Simulation summary

Crystal, Symmetry, System, measured, Theory, Remark, Result
RbLiMnO₂, #12, -, -, PBE+U, -, largest local magnetic moment (spin contribution) 4.460 Bohr magnetons
BaNi₂Al₂O₇, #2, -, -, PBE+U, -, largest local magnetic moment (spin contribution) 2.070 Bohr magnetons
FeOF, Pmn21, -3.6% biaxial strain in the (001) plane, "unstrained FeOF (P42/mnm): ordered moment = 4.8 μB (for Fe, 4.2 K)", DFT-PBEsol, -, largest local magnetic moment (spin contribution) 3.489 Bohr magnetons; average in-plane stress (tensile positive) -5.998 GPa
MoVSe4, P-6m2, -1.5% biaxial strain in the (0001) plane, -, DFT (LDA), -, largest local magnetic moment (spin contribution) 0.640 Bohr magnetons
CuAlCr₄S₈, #216, "+1.5% biaxial strain in the (001) plane, other dimensions held", "unstrained CuAlCr4S8 (F-43m): ordered moment = 2.2 μB (for Cr, 2 K, powder neutron diffraction)", DFT-r2SCAN, -, largest local magnetic moment (spin contribution) 2.789 Bohr magnetons
CaNi₃Cr₄O₁₂, #204, -, -, PBE+U, -, largest local magnetic moment (spin contribution) 2.740 Bohr magnetons
AgCu3V4O12, Immm, -, -, PBE+U, -, largest local magnetic moment (spin contribution) 1.110 Bohr magnetons
MnFePt₆, #225, -, -, DFT-r2SCAN, -, largest local magnetic moment (spin contribution) 4.073 Bohr magnetons; Poisson's ratio (Voigt–Reuss–Hill average) 0.330; longitudinal sound velocity v_l (polycrystalline) 4.457 km s⁻¹; isotropic aggregate V_S 2.244 km s⁻¹; θ_D from elastic constants 305.0 K
TiTaMn₄, #12, -, -, DFT-PBE, -, largest local magnetic moment (spin contribution) 1.230 Bohr magnetons
zircon-type CeVO₄, -, +0.8% biaxial strain in the (100) plane, -, DFT-PBE, -, largest local magnetic moment (spin contribution) 0.785 Bohr magnetons; E(ε) − E(0) 1.322 meV atom⁻¹; average in-plane stress (tensile positive) 2.065 GPa
KTi2TaO6, P4mm, on the lattice of KSc2TaO6, -, DFT-PBE, doubtful, largest local magnetic moment (spin contribution) 1.197 Bohr magnetons
SrNiSi₂O₆, #15, -, -, DFT-PBE, -, largest local magnetic moment (spin contribution) 1.624 Bohr magnetons
TaMn₃B₄O₁₂, #155, -, -, PBE+U, -, largest local magnetic moment (spin contribution) 4.440 Bohr magnetons
MnBr₂, #12, at 1.5 GPa, "MnBr2 (CdI2 type, P-3m1) at ambient pressure: ordered moment = 5 μB (for Mn)", DFT-HSE06, -, largest local magnetic moment (spin contribution) 4.529 Bohr magnetons
FeTe, -, sheet, -, DFT-HSE06, -, largest local magnetic moment (spin contribution) 2.932 Bohr magnetons
H₂NiO₂, #164, "+1.5% biaxial strain in the (0001) plane, other dimensions held", "unstrained H2NiO2 (beta, brucite type, P-3m1): ordered moment = 2 μB (powder, for Ni, neutron diffraction)", LDA+U, -, largest local magnetic moment (spin contribution) 1.676 Bohr magnetons; E(ε) − E(0) 2.499 meV atom⁻¹; average in-plane stress (tensile positive) 4.225 GPa